First-principles data

Q: What does DFT-PBE give for HfV2 in R-3m?
A: The D_calc is 9.52 g/cm3, the formation energy ΔEcp relative to the most competing phases is 20 meV per atom, the E_coh is 5.71 eV atom⁻¹ and the DOS at EF is 1.98 per eV per atom.
In the lab, HfV2 (Laves C15, Fd-3m) shows a density of 9.3 g/cm³.

Q: What does rev-vdW-DF2 give for half-Heusler HfIrSb?
A: The magnetic moment per atom is 0.00 μB per atom.

Q: What does DFT (r2SCAN) give for Ba2CuO2Cl in R-3m?
A: The mean atomic volume is 25.0 Å³/atom.
Experimentally, it has a volume of 24.99 Å³/atom (diffraction).

Task: estimate the hybrid DFT (HSE06) result for CaThSi2Se6 in R3.
Answer: calculated lowest direct bandgap 2.37 eV